Relaxed structures from a DFT study of Li on Zr's site in ZrSiO4 (I41/amd)

They can include metastable forms and reference structures, such as a clean host or a free molecule. Learned potentials proposed many of the starting structures, and made any amorphous part.

A periodic cell (LiO64Si16Zr15, charge +1), relaxed in HSE06:
96
Lattice="6.6226 -6.6226 5.988 6.6226 6.6226 5.988 -6.6226 -6.6226 5.988" pbc="T T T"
O -1.228 -1.49 2.626
O 1.23 -1.513 2.591
Si 0.014 -1.581 3.644
Zr 3.289 1.707 3.73
O 0.018 -3.161 4.105
O 3.284 -2.838 4.136
O 3.3 -0.385 4.121
O 0.098 -0.602 4.9
Si 3.265 -1.596 5.156
Zr 0.004 -5.141 5.304
O -4.5 -4.946 5.658
O -2.064 -4.937 5.68
O 2.075 -4.943 5.688
O 4.505 -4.942 5.662
O 2.129 1.664 5.67
O 4.595 1.652 5.703
O 5.867 -0.849 6.125
O 4.622 -1.524 6.188
O 2.195 -1.697 6.345
Si -3.298 -4.937 6.74
Zr 6.603 5.088 6.721
Si 3.307 -4.932 6.751
Si 3.343 1.662 6.756
Zr 0.033 -1.573 6.86
Li 7.205 -2.113 6.994
O 0.045 -3.713 7.088
O -0.022 -6.166 7.2
O 6.619 -6.185 7.18
O 6.615 -3.807 7.168
O 6.614 2.892 7.238
O -3.287 -6.159 7.804
O 3.288 -6.15 7.831
O -3.311 -3.739 7.837
O 3.348 -3.722 7.835
O 3.319 0.429 7.809
O 3.339 2.885 7.824
Zr -3.314 -8.261 8.181
Si 0.003 -4.898 8.213
Zr 3.299 -8.254 8.25
Si 6.62 -4.964 8.254
Zr 3.381 -1.636 8.327
O -1.232 -8.303 8.628
O 1.198 -8.153 8.717
O -1.21 -1.593 8.665
O 1.221 -1.596 8.691
Si 6.63 2.351 8.744
O 5.314 -1.653 8.803
O 7.906 -1.669 8.782
O -1.204 -4.85 9.302
O 1.188 -4.929 9.332
O 5.383 1.51 9.296
O 7.874 1.503 9.288
O 5.423 -5.021 9.365
O 7.827 -4.997 9.353
Si -0.042 -8.386 9.713
Zr 3.333 -4.979 9.737
Si 6.617 -1.685 9.722
Si -0.008 -1.546 9.74
Zr 9.957 1.636 9.741
Zr 3.299 1.662 9.74
O 3.367 -9.475 10.13
O 3.35 -7.052 10.164
O 3.242 -2.895 10.191
O 9.968 -2.875 10.192
O 3.28 -0.433 10.183
O 9.945 -0.424 10.189
O 0.031 -9.58 10.705
O -0.387 -7.061 10.816
O 6.615 -2.903 10.835
O -0.01 -2.785 10.81
O -0.013 -0.374 10.835
O 6.624 -0.5 10.876
Si 3.399 -8.28 11.245
Zr 6.628 -4.947 11.25
Zr -0.021 -4.736 11.162
Si 3.295 -1.66 11.237
Si 9.923 -1.647 11.248
Zr 0.001 -11.506 11.296
O 1.979 -5.046 11.715
O 4.472 -4.955 11.654
O 4.696 -8.345 12.229
O 2.241 -8.241 12.345
O 2.076 -1.65 12.298
O 4.518 -1.659 12.303
O 8.71 -1.652 12.337
O 11.141 -1.647 12.32
Si 3.255 -4.979 12.741
Zr 6.619 -1.679 12.732
O 6.627 -6.141 13.146
O 6.642 -3.733 13.169
O 3.366 -6.18 13.819
O 3.24 -3.743 13.793
Zr 3.251 -8.251 14.225
Si 6.629 -4.943 14.255
O 5.395 -4.957 15.291
O 7.862 -4.986 15.289

A periodic cell (LiO64Si16Zr15, charge +3), relaxed in HSE06 with forces of up to 0.20 eV/Å left:
96
Lattice="6.6226 -6.6226 5.988 6.6226 6.6226 5.988 -6.6226 -6.6226 5.988" pbc="T T T"
O 1.205 -1.746 2.646
O -1.203 -1.725 2.672
Si 0.014 -1.648 3.75
Zr 3.281 1.705 3.738
O 3.284 -0.397 4.106
O 3.346 -2.85 4.16
O 0.047 -2.904 4.78
O 0.062 -0.444 4.823
Si 3.296 -1.593 5.157
Zr 0.009 -4.981 5.345
O -4.528 -4.972 5.671
O 4.532 -4.971 5.676
O -2.092 -4.948 5.674
O 2.103 -4.949 5.686
O 2.119 1.664 5.667
O 4.574 1.652 5.673
O 5.878 -0.792 6.12
O 4.665 -1.516 6.175
O 2.226 -1.66 6.35
Si -3.31 -4.953 6.745
Zr 0.03 -1.625 6.732
Si 3.337 1.666 6.743
Zr 6.609 5.037 6.731
Si 3.32 -4.943 6.76
Li 7.158 -2.182 6.783
O 6.612 2.769 7.088
O -0.025 -6.171 7.184
O 6.62 -6.246 7.227
O 6.606 -3.841 7.173
O 0.038 -3.727 7.16
O -3.311 -6.168 7.811
O 3.314 -6.159 7.838
O -3.325 -3.73 7.814
O 3.358 -3.714 7.823
O 3.364 0.446 7.821
O 3.318 2.885 7.821
Zr -3.312 -8.269 8.2
Si -0.004 -4.942 8.226
Zr 3.303 -8.261 8.256
Si 6.612 -5.002 8.271
Zr 3.301 -1.633 8.305
Si 6.633 2.158 8.52
O -1.227 -8.323 8.638
O -1.207 -1.608 8.639
O 1.203 -8.18 8.708
O 1.22 -1.601 8.655
O 5.33 -1.564 8.806
O 7.896 -1.582 8.787
O 1.195 -4.973 9.323
O 7.831 -4.971 9.34
O -1.223 -4.886 9.292
O 5.389 1.705 9.338
O 7.875 1.681 9.326
O 5.404 -4.996 9.353
Si -0.03 -8.411 9.716
Zr 3.329 -4.975 9.749
Si -0.007 -1.565 9.713
Zr 3.26 1.688 9.738
Zr 9.998 1.671 9.738
Si 6.622 -1.62 9.76
O 3.314 -9.485 10.157
O 3.354 -7.059 10.15
O 3.243 -2.876 10.17
O 9.956 -2.858 10.167
O 3.294 -0.428 10.173
O 9.94 -0.416 10.179
O 0.052 -9.589 10.741
O -0.338 -7.07 10.806
O 6.618 -2.858 10.821
O 0 -2.803 10.784
O -0.009 -0.401 10.83
O 6.626 -0.415 10.855
Zr -0.02 -4.776 11.093
Si 3.367 -8.268 11.242
Si 3.298 -1.661 11.239
Si 9.924 -1.649 11.244
Zr -0.002 -11.554 11.264
Zr 6.622 -4.948 11.258
O 2.001 -5.04 11.689
O 4.478 -4.946 11.651
O 4.625 -8.283 12.274
O 2.204 -8.211 12.345
O 4.523 -1.652 12.296
O 2.079 -1.648 12.306
O 8.708 -1.643 12.325
O 11.147 -1.65 12.317
Si 3.262 -4.967 12.73
Zr 6.617 -1.658 12.738
O 6.627 -6.168 13.126
O 6.641 -3.739 13.161
O 3.326 -6.159 13.831
O 3.264 -3.737 13.794
Zr 3.319 -8.243 14.202
Si 6.631 -4.969 14.223
O 5.41 -4.972 15.29
O 7.854 -5.008 15.282

A periodic cell (LiO64Si16Zr15, charge +3, net moment 2 μB), relaxed in HSE06 with forces of up to 0.17 eV/Å left:
96
Lattice="6.6226 -6.6226 5.988 6.6226 6.6226 5.988 -6.6226 -6.6226 5.988" pbc="T T T"
O 1.209 -1.722 2.637
O -1.191 -1.717 2.654
Si 0.018 -1.65 3.743
Zr 3.302 1.714 3.736
O 3.298 -0.392 4.118
O 3.347 -2.847 4.159
O 0.044 -2.914 4.761
O 0.054 -0.441 4.811
Si 3.287 -1.597 5.158
Zr 0.016 -4.991 5.346
O -4.562 -4.919 5.701
O -2.106 -4.946 5.662
O 2.125 -4.943 5.676
O 4.582 -4.903 5.712
O 2.119 1.666 5.664
O 4.576 1.66 5.679
O 5.856 -0.819 6.147
O 4.63 -1.53 6.231
O 2.198 -1.66 6.338
Si -3.314 -4.942 6.748
Li 7.211 -2.099 6.726
Zr -0.005 -1.641 6.716
Si 3.335 1.668 6.744
Zr 6.61 5.019 6.722
Si 3.334 -4.923 6.757
O 6.623 2.769 7.093
O -0.025 -6.173 7.185
O 6.617 -6.217 7.177
O 0.042 -3.734 7.157
O 6.616 -3.793 7.259
O -3.314 -6.166 7.807
O 3.326 -6.141 7.832
O -3.321 -3.731 7.83
O 3.355 -3.693 7.825
O 3.353 0.439 7.814
O 3.317 2.878 7.829
Zr -3.307 -8.265 8.195
Zr 3.305 -8.256 8.247
Si -0.002 -4.945 8.226
Si 6.609 -5.1 8.321
Zr 3.207 -1.622 8.296
Si 6.637 2.158 8.525
O -1.225 -8.342 8.645
O -1.232 -1.625 8.622
O 1.199 -8.18 8.735
O 1.189 -1.617 8.652
O 7.833 -1.616 8.69
O 5.338 -1.59 8.871
O 1.195 -4.977 9.325
O 5.396 -4.994 9.348
O 7.843 -4.987 9.326
O -1.215 -4.896 9.298
O 5.393 1.683 9.329
O 7.878 1.676 9.328
Si -0.039 -8.427 9.732
Zr 3.317 -4.977 9.745
Si -0.047 -1.592 9.702
Zr 3.275 1.699 9.742
Zr 9.994 1.662 9.742
Si 6.714 -1.633 9.803
O 3.319 -9.476 10.14
O 3.379 -7.051 10.13
O 3.276 -2.858 10.158
O 9.922 -2.845 10.169
O 3.305 -0.426 10.156
O 9.942 -0.403 10.183
O 0.05 -9.593 10.778
O -0.398 -7.079 10.824
O 6.649 -2.865 10.847
O -0.015 -2.817 10.782
O -0.023 -0.42 10.809
O 6.656 -0.419 10.867
Zr -0.021 -4.788 11.098
Zr 0.007 -11.595 11.186
Si 3.373 -8.259 11.224
Si 3.307 -1.644 11.239
Si 9.928 -1.63 11.245
Zr 6.627 -4.949 11.28
O 2.007 -5.039 11.683
O 4.483 -4.941 11.65
O 4.631 -8.29 12.253
O 2.222 -8.194 12.325
O 11.158 -1.651 12.315
O 2.074 -1.645 12.29
O 4.526 -1.641 12.304
O 8.719 -1.632 12.344
Si 3.266 -4.963 12.733
Zr 6.625 -1.656 12.755
O 6.63 -6.178 13.124
O 6.648 -3.747 13.169
O 3.335 -6.151 13.834
O 3.263 -3.734 13.794
Zr 3.284 -8.237 14.187
Si 6.635 -4.981 14.217
O 5.422 -4.98 15.293
O 7.851 -5.023 15.288

A periodic cell (LiO64Si16Zr15, charge +2, net moment 1 μB), relaxed in HSE06 with forces of up to 0.14 eV/Å left:
96
Lattice="6.6226 -6.6226 5.988 6.6226 6.6226 5.988 -6.6226 -6.6226 5.988" pbc="T T T"
O -1.243 -1.496 2.61
O 1.217 -1.497 2.608
Si -0.014 -1.578 3.646
Zr 3.301 1.667 3.751
O -0.006 -3.157 4.11
O 3.211 -2.892 4.143
O 3.295 -0.435 4.2
O 0.015 -0.594 4.902
Si 3.156 -1.684 5.192
Zr -0.001 -5.109 5.325
O -4.504 -4.977 5.672
O -2.075 -4.971 5.689
O 2.07 -4.977 5.691
O 4.5 -4.995 5.654
O 4.595 1.642 5.681
O 2.124 1.663 5.678
O 4.481 -1.698 6.246
O 2.019 -1.732 6.319
Si 3.306 -4.971 6.748
Li 6.926 -2.115 6.67
Si 3.353 1.639 6.745
Zr 6.602 5.093 6.721
Si -3.303 -4.973 6.756
Zr -0.003 -1.564 6.864
O 0.001 -3.706 7.07
O 0.001 -6.163 7.224
O 6.613 -6.174 7.177
O 6.64 -3.796 7.2
O 6.615 2.902 7.243
O -3.287 -6.187 7.838
O 3.275 -6.172 7.845
O -3.306 -3.769 7.843
O 3.365 -3.728 7.795
O 3.333 0.369 7.755
O 3.358 2.848 7.832
Zr -3.332 -8.278 8.202
Zr 3.304 -8.281 8.244
Si 0.008 -4.875 8.217
Si 6.624 -4.967 8.27
Zr 3.348 -1.67 8.297
O -1.241 -8.273 8.692
O 1.206 -8.265 8.679
O -1.206 -1.586 8.69
O 1.223 -1.594 8.698
O 5.375 -1.64 8.712
Si 6.617 2.35 8.744
O 7.908 -1.526 8.882
O -1.197 -4.839 9.307
O 1.218 -4.822 9.302
O 5.374 1.505 9.3
O 7.863 1.508 9.293
O 5.418 -5.027 9.365
O 7.829 -5.014 9.368
Si -0.012 -8.416 9.702
Zr 3.332 -4.987 9.747
Zr 9.943 1.618 9.731
Si 6.514 -1.667 9.789
Si 0.01 -1.528 9.757
Zr 3.303 1.644 9.753
O 3.353 -9.497 10.149
O 9.845 -0.479 10.141
O 3.283 -7.071 10.187
O 3.301 -2.888 10.175
O 9.944 -2.898 10.16
O 3.31 -0.449 10.171
O -0.002 -6.897 10.661
O 0.013 -9.495 10.819
O 6.58 -2.901 10.834
O -0.004 -2.748 10.834
O -0.005 -0.345 10.836
O 6.585 -0.492 10.904
Zr 0.008 -4.711 11.165
Si 3.305 -1.666 11.243
Si 9.899 -1.688 11.235
Zr 0.004 -11.505 11.313
Si 3.339 -8.302 11.261
Zr 6.626 -4.969 11.253
O 2.038 -4.984 11.68
O 4.502 -4.972 11.656
O 0.012 -6.889 11.968
O 4.623 -8.341 12.281
O 2.082 -1.656 12.301
O 4.519 -1.663 12.328
O 8.695 -1.684 12.328
O 11.128 -1.645 12.29
O 2.197 -8.308 12.397
Si 3.285 -4.977 12.737
Zr 6.612 -1.679 12.76
O 6.624 -6.139 13.17
O 6.621 -3.731 13.169
O 3.368 -6.19 13.808
O 3.263 -3.752 13.803
Zr 3.35 -8.295 14.177
Si 6.627 -4.93 14.265
O 5.4 -4.924 15.314
O 7.859 -4.946 15.306

A periodic cell (LiO64Si16Zr15, net moment 1 μB), relaxed in DD-RSH-CAM with forces of up to 0.17 eV/Å left:
96
Lattice="6.6226 -6.6226 5.988 6.6226 6.6226 5.988 -6.6226 -6.6226 5.988" pbc="T T T"
O -1.217 -1.5 2.597
O 1.22 -1.5 2.597
Si 0.002 -1.562 3.638
Zr 3.292 1.659 3.751
O 0.002 -3.132 4.096
O 3.249 -2.866 4.139
O 3.303 -0.451 4.173
O 0.005 -0.561 4.865
Zr 0.001 -5.145 5.326
Si 3.241 -1.675 5.251
O -4.498 -4.967 5.67
O -2.077 -4.975 5.702
O 2.079 -4.975 5.703
O 4.5 -4.966 5.671
O 4.596 1.635 5.701
O 2.139 1.652 5.673
O 1.96 -1.73 6.241
O 4.387 -1.664 6.353
Zr 6.623 5.092 6.713
Si -3.305 -4.964 6.756
Si 3.307 -4.964 6.756
Si 3.351 1.649 6.752
Li 6.503 -2.078 6.887
Zr 0.001 -1.563 6.859
O 0.003 -3.741 7.079
O 0.001 -6.17 7.226
O 6.626 -6.187 7.184
O 6.62 -3.837 7.175
O 6.625 2.9 7.261
O -3.291 -6.176 7.829
O 3.293 -6.176 7.829
O -3.312 -3.777 7.849
O 3.314 -3.777 7.849
O 3.287 0.448 7.825
O 3.363 2.87 7.808
Zr -3.317 -8.275 8.235
Zr 3.319 -8.275 8.235
Si 0.002 -4.892 8.221
Zr 3.415 -1.659 8.212
Si 6.624 -4.978 8.262
O -1.21 -8.272 8.67
O 1.212 -8.274 8.674
O -1.214 -1.593 8.682
O 1.214 -1.594 8.686
O 5.345 -1.66 8.804
O 7.905 -1.657 8.815
Si 6.624 2.379 8.768
O -1.196 -4.858 9.31
O 1.198 -4.859 9.31
O 5.389 1.536 9.32
O 7.858 1.535 9.32
O 5.429 -5.012 9.359
O 7.82 -5.01 9.358
Si -0.001 -8.415 9.697
Zr 3.334 -4.965 9.738
Si 6.622 -1.683 9.737
Si -0.002 -1.541 9.735
Zr 3.296 1.632 9.745
Zr 9.952 1.629 9.747
O 3.377 -9.488 10.125
O 3.328 -7.073 10.157
O 3.286 -2.894 10.192
O 9.961 -2.897 10.196
O 3.306 -0.439 10.185
O 9.942 -0.437 10.187
O -0.004 -6.921 10.655
O -0.007 -9.51 10.786
O 6.621 -2.897 10.844
O -0.001 -2.762 10.821
O -0.001 -0.366 10.827
O 6.619 -0.506 10.892
Si 3.39 -8.297 11.236
Zr 6.625 -4.954 11.25
Zr 0.002 -4.726 11.161
Si 3.316 -1.663 11.231
Si 9.93 -1.663 11.23
Zr 0.001 -11.495 11.311
O 2.032 -4.984 11.686
O 4.488 -4.97 11.661
O 0.01 -6.934 11.95
O 4.676 -8.357 12.218
O 2.246 -8.279 12.338
O 2.1 -1.652 12.298
O 4.519 -1.662 12.323
O 8.727 -1.662 12.323
O 11.145 -1.653 12.3
Si 3.275 -4.972 12.74
Zr 6.623 -1.69 12.725
O 6.625 -6.124 13.158
O 6.624 -3.738 13.169
O 3.338 -6.172 13.813
O 3.262 -3.751 13.797
Zr 3.195 -8.281 14.194
Si 6.624 -4.933 14.258
O 5.406 -4.937 15.302
O 7.842 -4.935 15.303

A periodic cell (LiO64Si16Zr15, charge -1), relaxed in DD-RSH-CAM with forces of up to 0.18 eV/Å left:
96
Lattice="6.6226 -6.6226 5.988 6.6226 6.6226 5.988 -6.6226 -6.6226 5.988" pbc="T T T"
O -1.206 -1.683 2.682
O 1.222 -1.659 2.724
Si -0.017 -1.665 3.766
Zr 3.318 1.64 3.757
O 3.328 -2.852 4.154
O 3.306 -0.444 4.172
O -0.063 -2.857 4.865
O -0.068 -0.465 4.85
Zr -0.005 -4.981 5.237
Si 3.312 -1.657 5.254
O 4.505 -4.961 5.642
O -4.5 -4.953 5.67
O -2.094 -4.932 5.68
O 2.094 -4.918 5.656
O 2.111 1.645 5.672
O 4.523 1.654 5.653
O 2.044 -1.667 6.271
O 4.453 -1.641 6.353
Si 3.31 -4.941 6.723
Si 3.328 1.649 6.741
Si -3.303 -4.944 6.755
Zr 0.079 -1.667 6.754
Zr 6.665 4.984 6.751
Li 6.312 -1.817 6.969
O 6.631 -3.845 7.117
O 6.601 0.563 7.076
O 0.038 -6.177 7.153
O 6.631 -6.245 7.224
O -0.031 -3.762 7.193
O 6.642 2.939 7.19
O -3.295 -6.169 7.82
O 3.318 -6.164 7.765
O 3.314 -3.751 7.821
O 3.317 0.453 7.825
O 3.345 2.866 7.798
O -3.321 -3.762 7.865
Zr 3.349 -8.27 8.179
Si 6.635 -4.973 8.234
Zr 3.432 -1.637 8.23
Si 6.616 1.672 8.221
Zr -3.294 -8.264 8.263
Si 0.018 -4.989 8.253
O 1.245 -8.38 8.54
O -1.17 -1.654 8.632
O 1.248 -1.658 8.648
O -1.168 -8.161 8.702
O 5.384 -1.665 8.793
O 7.96 -1.672 8.764
O 1.236 -4.958 9.31
O 5.428 -4.959 9.326
O 7.834 -4.99 9.337
O 5.411 1.672 9.316
O 7.819 1.677 9.316
O -1.163 -5.071 9.362
Si 0.088 -8.46 9.655
Zr 3.326 -4.914 9.712
Si 0.042 -1.653 9.725
Si 6.674 -1.662 9.72
Zr 3.293 1.652 9.732
Zr 9.947 1.675 9.724
O 3.335 -7.015 10.027
O 3.188 -9.454 10.106
O 3.317 -2.857 10.19
O 10.036 -2.876 10.202
O 3.32 -0.419 10.192
O 10.009 -0.433 10.197
O -0.051 -9.706 10.568
O 0.567 -7.253 10.763
O 0.026 -2.869 10.803
O 6.667 -2.863 10.834
O 0.029 -0.461 10.818
O 6.667 -0.45 10.82
Si 3.049 -8.181 11.074
Zr 6.622 -4.963 11.237
Si 9.993 -1.652 11.248
Si 3.339 -1.638 11.246
Zr -0.003 -11.571 11.275
Zr 0.034 -4.92 11.316
O 2.13 -4.94 11.65
O 1.484 -7.887 11.654
O 4.531 -4.992 11.668
O 8.768 -1.653 12.281
O 11.188 -1.651 12.324
O 2.137 -1.644 12.337
O 4.547 -1.646 12.327
O 3.961 -8.266 12.366
Si 3.322 -4.967 12.741
Zr 6.65 -1.66 12.693
O 6.625 -6.202 13.127
O 6.6 -3.78 13.163
O 3.254 -6.162 13.831
O 3.34 -3.742 13.803
Si 6.618 -5.007 14.227
Zr 3.302 -8.265 14.366
O 5.384 -5.074 15.254
O 7.854 -5.043 15.262

A periodic cell (LiO64Si16Zr15, charge -2, net moment 1 μB), relaxed in DD-RSH-CAM with forces of up to 0.20 eV/Å left:
96
Lattice="6.6226 -6.6226 5.988 6.6226 6.6226 5.988 -6.6226 -6.6226 5.988" pbc="T T T"
O -1.212 -1.655 2.677
O 1.212 -1.655 2.677
Si 0 -1.662 3.748
Zr 3.313 1.665 3.746
O 3.31 -0.449 4.149
O 3.305 -2.862 4.151
O 0 -2.884 4.8
O 0 -0.442 4.805
Zr 0 -4.972 5.226
Si 3.295 -1.656 5.248
O -4.502 -4.975 5.658
O -2.091 -4.965 5.662
O 2.092 -4.965 5.662
O 4.503 -4.975 5.658
O 2.098 1.651 5.665
O 4.509 1.682 5.656
O 2.035 -1.661 6.267
O 4.443 -1.646 6.344
Si -3.302 -4.969 6.735
Si 3.302 -4.969 6.735
Si 3.309 1.661 6.736
Zr 6.623 4.999 6.732
Zr 0 -1.66 6.757
Li 6.629 -1.749 6.961
O 6.623 -3.841 7.127
O 6.623 0.542 7.051
O 0 -6.183 7.167
O 6.623 -6.231 7.211
O 0 -3.772 7.167
O 6.623 2.931 7.185
O -3.308 -6.183 7.804
O 3.309 -6.184 7.804
O -3.29 -3.779 7.824
O 3.29 -3.779 7.824
O 3.299 0.467 7.817
O 3.315 2.876 7.801
Zr -3.327 -8.281 8.231
Zr 3.328 -8.281 8.231
Si 0 -4.977 8.243
Si 6.623 -4.974 8.236
Zr 3.407 -1.651 8.185
Si 6.623 1.65 8.201
O -1.217 -8.302 8.603
O 1.217 -8.302 8.603
O -1.214 -1.646 8.653
O 1.215 -1.646 8.653
O 5.334 -1.658 8.813
O 7.912 -1.658 8.812
O -1.204 -4.987 9.323
O 1.204 -4.987 9.323
O 5.414 -4.975 9.323
O 7.832 -4.975 9.324
O 5.418 1.644 9.294
O 7.828 1.645 9.294
Si 0 -8.404 9.642
Zr 3.31 -4.958 9.734
Si 6.623 -1.66 9.735
Si 0 -1.622 9.72
Zr 3.304 1.646 9.725
Zr 9.942 1.646 9.725
O 3.318 -9.485 10.139
O 3.313 -7.072 10.137
O 3.279 -2.882 10.172
O 9.967 -2.882 10.171
O 3.284 -0.428 10.17
O 9.962 -0.428 10.17
O 0 -7.003 10.565
O 0 -9.552 10.689
O 6.623 -2.87 10.84
O 0 -2.837 10.808
O 0 -0.426 10.814
O 6.623 -0.447 10.837
Si 3.328 -8.278 11.236
Zr 6.623 -4.971 11.231
Si 3.301 -1.654 11.214
Si 9.945 -1.654 11.214
Zr 0 -11.525 11.289
Zr 0 -4.89 11.302
O 2.114 -4.941 11.644
O 4.525 -4.972 11.653
O 2.179 -8.269 12.333
O 4.587 -8.284 12.256
O 2.101 -1.651 12.308
O 4.511 -1.654 12.288
O 8.735 -1.654 12.288
O 11.145 -1.651 12.308
Si 3.314 -4.961 12.724
Zr 6.623 -1.659 12.682
O 6.623 -6.171 13.14
O 6.623 -3.763 13.155
O 3.324 -6.156 13.805
O 3.308 -3.747 13.789
Zr 3.217 -8.273 14.174
Si 6.623 -4.976 14.23
O 5.4 -4.972 15.282
O 7.845 -4.972 15.283

A periodic cell (LiO64Si16Zr15, charge -3), relaxed in DD-RSH-CAM with forces of up to 0.11 eV/Å left:
96
Lattice="6.6226 -6.6226 5.988 6.6226 6.6226 5.988 -6.6226 -6.6226 5.988" pbc="T T T"
O -1.22 -1.659 2.683
O 1.22 -1.659 2.683
Si 0 -1.658 3.742
Zr 3.321 1.664 3.742
O 3.309 -2.864 4.154
O 3.307 -0.45 4.154
O 0 -2.877 4.802
O 0 -0.438 4.801
Zr 0.001 -4.972 5.237
Si 3.298 -1.656 5.25
O -4.504 -4.973 5.652
O -2.096 -4.964 5.669
O 2.097 -4.964 5.67
O 4.505 -4.973 5.652
O 2.097 1.65 5.67
O 4.504 1.658 5.653
O 2.035 -1.657 6.263
O 4.439 -1.654 6.353
Si -3.31 -4.969 6.735
Si 3.311 -4.969 6.736
Li 6.63 -1.63 6.734
Si 3.311 1.655 6.736
Zr 6.623 4.967 6.716
Zr 0 -1.656 6.757
O 0 -3.767 7.148
O 6.624 -3.842 7.119
O 6.623 0.526 7.118
O 0 -6.171 7.168
O 6.623 -6.246 7.21
O 6.623 2.928 7.207
O -3.315 -6.182 7.802
O 3.316 -6.183 7.802
O -3.307 -3.775 7.819
O 3.307 -3.775 7.819
O 3.307 0.462 7.82
O 3.316 2.869 7.802
Zr -3.308 -8.279 8.234
Zr 3.308 -8.279 8.234
Si 0 -4.961 8.242
Si 6.623 -4.982 8.222
Zr 3.409 -1.658 8.189
Si 6.623 1.667 8.222
O -1.211 -8.279 8.614
O 1.212 -8.279 8.614
O -1.213 -1.657 8.651
O 1.214 -1.657 8.651
O 5.32 -1.656 8.837
O 7.925 -1.656 8.836
O 5.416 -4.972 9.317
O 7.831 -4.972 9.318
O -1.229 -4.939 9.282
O 1.23 -4.939 9.283
O 5.415 1.658 9.317
O 7.83 1.658 9.317
Si 0 -8.28 9.72
Zr 3.304 -4.958 9.729
Si 0 -1.657 9.729
Si 6.623 -1.657 9.74
Zr 3.301 1.645 9.73
Zr 9.944 1.645 9.732
O 3.315 -9.486 10.142
O 3.315 -7.072 10.142
O 3.282 -2.885 10.178
O 9.963 -2.886 10.178
O 3.282 -0.428 10.177
O 9.964 -0.428 10.177
O 0 -9.583 10.621
O 0.001 -6.978 10.625
O 0 -2.87 10.808
O 6.623 -2.869 10.845
O 0 -0.444 10.808
O 6.623 -0.445 10.845
Si 3.325 -8.279 11.238
Zr 6.622 -4.966 11.223
Si 3.305 -1.657 11.219
Si 9.941 -1.657 11.219
Zr 0 -11.494 11.271
Zr -0.001 -5.063 11.266
O 2.118 -4.964 11.64
O 4.526 -4.972 11.658
O 2.183 -8.277 12.341
O 4.587 -8.28 12.252
O 2.11 -1.657 12.312
O 4.516 -1.656 12.293
O 8.73 -1.657 12.292
O 11.136 -1.657 12.312
Si 3.312 -4.968 12.724
Zr 6.623 -1.656 12.723
O 6.623 -6.169 13.135
O 6.623 -3.764 13.155
O 3.315 -6.16 13.808
O 3.307 -3.754 13.791
Zr 3.215 -8.279 14.179
Si 6.623 -4.975 14.229
O 5.394 -4.997 15.27
O 7.852 -4.998 15.27

A periodic cell (LiO64Si16Zr15, charge -2, net moment 1 μB), relaxed in DD-RSH-CAM with forces of up to 0.16 eV/Å left:
96
Lattice="6.6226 -6.6226 5.988 6.6226 6.6226 5.988 -6.6226 -6.6226 5.988" pbc="T T T"
O -1.213 -1.675 2.669
O 1.213 -1.675 2.669
Si 0 -1.658 3.739
Zr 3.303 1.658 3.732
O 3.316 -2.863 4.152
O 3.309 -0.448 4.152
O 0 -2.884 4.789
O 0 -0.437 4.797
Si 3.304 -1.656 5.25
Zr 0 -4.973 5.27
O -4.511 -4.972 5.652
O -2.098 -4.964 5.67
O 2.098 -4.965 5.67
O 4.511 -4.972 5.652
O 4.555 1.619 5.687
O 2.122 1.653 5.656
O 2.039 -1.656 6.26
O 4.448 -1.651 6.354
Si -3.314 -4.969 6.734
Si 3.314 -4.968 6.734
Li 6.631 -1.933 6.674
Zr 0.001 -1.645 6.746
Si 3.325 1.652 6.737
Zr 6.623 4.991 6.71
O 0 -3.757 7.135
O 6.624 -3.849 7.119
O 6.623 2.872 7.15
O 0 -6.158 7.169
O 6.623 -6.247 7.21
O 6.623 0.415 7.247
O -3.318 -6.18 7.805
O 3.319 -6.18 7.805
O -3.314 -3.777 7.821
O 3.315 -3.777 7.821
O 3.314 0.463 7.825
O 3.318 2.869 7.798
Zr -3.301 -8.28 8.235
Zr 3.302 -8.28 8.235
Si 6.623 -4.987 8.224
Si 0 -4.942 8.225
Zr 3.4 -1.661 8.192
Si 6.623 1.762 8.287
O -1.207 -8.268 8.62
O 1.208 -8.267 8.62
O -1.212 -1.638 8.641
O 1.212 -1.638 8.64
O 5.317 -1.653 8.837
O 7.929 -1.653 8.836
O 5.417 -4.972 9.318
O 7.829 -4.973 9.319
O -1.219 -4.908 9.282
O 1.219 -4.908 9.282
O 5.402 1.678 9.306
O 7.844 1.678 9.306
Si 0 -8.255 9.729
Zr 3.32 -4.965 9.72
Si 0 -1.63 9.714
Si 6.623 -1.65 9.736
Zr 3.279 1.647 9.736
Zr 9.968 1.647 9.736
O 3.307 -9.486 10.14
O 3.315 -7.07 10.14
O 3.271 -2.897 10.186
O 9.974 -2.897 10.185
O 3.279 -0.429 10.177
O 9.967 -0.429 10.176
O 0 -6.938 10.627
O 0.001 -9.551 10.652
O 0 -2.854 10.786
O 6.623 -2.862 10.842
O 0 -0.432 10.808
O 6.623 -0.435 10.842
Zr 0 -4.994 11.144
Si 3.319 -8.278 11.238
Zr 6.623 -4.955 11.224
Si 3.301 -1.659 11.218
Si 9.944 -1.659 11.218
Zr 0 -11.496 11.257
O 4.501 -4.969 11.645
O 2.069 -5.004 11.675
O 4.583 -8.279 12.249
O 2.175 -8.274 12.342
O 2.103 -1.66 12.31
O 4.513 -1.655 12.293
O 8.733 -1.655 12.293
O 11.143 -1.66 12.309
Si 3.299 -4.97 12.725
Zr 6.623 -1.652 12.724
O 6.623 -6.154 13.123
O 6.623 -3.756 13.147
O 3.309 -6.16 13.813
O 3.306 -3.753 13.786
Zr 3.224 -8.283 14.181
Si 6.623 -4.964 14.22
O 5.401 -4.983 15.269
O 7.845 -4.983 15.269
